1. MgCdZn3O5 (R3m): SevenNet-0 (machine-learned potential) elastic stiffness c44 25.53 GPa
2. Zr2VN3 (P-3m1, #164): MACE-MPA-0 (machine-learned potential) elastic stiffness c44 129.8 GPa
3. ordered Cd0.2Hg0.8Te (I-4m2, #119): Stillinger-Weber (force field) elastic stiffness c44 18.58 GPa, Poisson's ratio (Hill) 0.338, longitudinal wave speed c_L in a polycrystal 2.871 km/s, polycrystalline transverse sound velocity 1.422 km/s, Debye temperature from elastic constants 147.0 K
4. Hf2RuNi (Fm-3m, #225): SevenNet-l3i5 (machine-learned potential) elastic stiffness c44 32.03 GPa, Poisson's ratio (Hill) 0.423, longitudinal wave speed c_L in a polycrystal 4.119 km/s, polycrystalline transverse sound velocity 1.502 km/s, Debye temperature from elastic constants 198.5 K
5. TaMnFe4 (P63mc, #186): MACE-MPA-0 (machine-learned potential) elastic stiffness c44 75.27 GPa, Poisson's ratio (Hill) 0.257
6. Co3Ag3Cu3In2Pd (P3m1, #156): MACE-MPA-0 (machine-learned potential) elastic stiffness c44 21.93 GPa, maximum zone-centre phonon frequency ω_max of the modelled cell 252.2 1/cm, mixing enthalpy with respect to P3m1 CoAgCuIn and P3m1 CoAgCuPd -34.17 meV per atom, Poisson's ratio (Hill) 0.361, longitudinal wave speed c_L in a polycrystal 3.898 km/s, polycrystalline transverse sound velocity 1.818 km/s
7. Mg2AlNbO6 (R3, #146): SevenNet-0 (machine-learned potential) elastic stiffness c44 62.72 GPa
8. Cd6S5Te (P3m1, #156): PBEsol (remark: doubtful) elastic stiffness c44 13.46 GPa, Poisson's ratio (Hill) 0.396
9. Fe2PtNi (P4/mmm, #123): EAM (force field) elastic stiffness c44 85.29 GPa, Poisson's ratio (Hill) 0.388
10. Ta2NbC3 (I4/mmm, #139): SevenNet-0 (machine-learned potential) elastic stiffness c44 91.99 GPa
11. ordered In0.5Ga0.5Sb (P3m1, #156): SevenNet-l3i5 (machine-learned potential) elastic stiffness c44 12.09 GPa, Poisson's ratio (Hill) 0.317, Vickers hardness predicted by an empirical model 2.178 GPa, longitudinal wave speed c_L in a polycrystal 3.172 km/s, polycrystalline transverse sound velocity 1.642 km/s, Debye temperature from elastic constants 170.2 K
12. Fe2Co3Cu3 (P4mm, #99): PET-OMat-S (machine-learned potential) elastic stiffness c44 109.2 GPa, Poisson's ratio (Hill) 0.307
13. Ti2TaWN2 (P4mm): PET-MAD-S 1.6 (machine-learned potential) elastic stiffness c44 105.2 GPa
14. In2CS (P3m1, #156): PBEsol (remark: doubtful) elastic stiffness c44 19.95 GPa, Poisson's ratio (Hill) 0.316, longitudinal wave speed c_L in a polycrystal 4.595 km/s, polycrystalline transverse sound velocity 2.384 km/s, Debye temperature from elastic constants 290.4 K
15. Ni2ZnGa (P4/mmm, #123): SevenNet-0 (machine-learned potential) (remark: doubtful: it relaxed to a cell whose proportions differ from the given one's by over 8%) elastic stiffness c44 54.15 GPa, Poisson's ratio (Hill) 0.409
16. ScInGaAlO6 (R3): PBEsol elastic stiffness c44 86.44 GPa, maximum zone-centre phonon frequency ω_max of the modelled cell 666.5 1/cm, mixing enthalpy with respect to R3 ScIn2AlO6 and R3 ScGa2AlO6 23.41 meV per atom, Poisson's ratio (Hill) 0.302, longitudinal wave speed c_L in a polycrystal 7.610 km/s, polycrystalline transverse sound velocity 4.054 km/s
17. FeCo2Ni (P4/mmm, #123): MEAM (force field) elastic stiffness c44 157.8 GPa
18. ilmenite-type LiNbO3: PBE elastic stiffness c44 16.32 GPa
19. Al4AsP3 (P63mc): PET-OMat-S (machine-learned potential) elastic stiffness c44 38.07 GPa, maximum zone-centre phonon frequency ω_max of the modelled cell 422.2 1/cm, mixing enthalpy with respect to P63mc AlAs and P63mc AlP 2.463 meV per atom
20. chalcopyrite AgGaTe2: PBEsol elastic stiffness c44 24.37 GPa, Poisson's ratio (Hill) 0.336, longitudinal wave speed c_L in a polycrystal 3.489 km/s, polycrystalline transverse sound velocity 1.734 km/s, Debye temperature from elastic constants 186.8 K; vs experimental value: longitudinal speed of sound 2.99 km/s, Debye temperature 212 K (chalcopyrite)
21. ordered Si0.5Ge0.3Sn0.2 (R3m, #160): PET-OMAD-S (machine-learned potential) elastic stiffness c44 30.25 GPa, Poisson's ratio (Hill) 0.276, Vickers hardness predicted by an empirical model 5.300 GPa
22. In2Ga2SbP3 (R3m): PET-MAD-S 1.6 (machine-learned potential) elastic stiffness c44 29.45 GPa, maximum zone-centre phonon frequency ω_max of the modelled cell 364.7 1/cm, Poisson's ratio (Hill) 0.282, Vickers hardness predicted by an empirical model 4.653 GPa, longitudinal wave speed c_L in a polycrystal 4.572 km/s, polycrystalline transverse sound velocity 2.518 km/s
23. Hf2Ti2C3N (R-3m, #166): PET-OMAD-S (machine-learned potential) elastic stiffness c44 189.8 GPa
24. MgIn2TiN4 (P-6m2, #187): PET-OMat-S (machine-learned potential) elastic stiffness c44 75.52 GPa, Poisson's ratio (Hill) 0.348, longitudinal wave speed c_L in a polycrystal 6.044 km/s, polycrystalline transverse sound velocity 2.917 km/s, Debye temperature from elastic constants 408.6 K